DFT results

[r²SCAN] rocksalt strontium sulphide (#225), +0.75% equibiaxial strain in (001): V/N = 28.0 Å³ per atom [measured: unstrained SrS (Fm-3m): volume = 27.26 Å³/atom (diffraction)]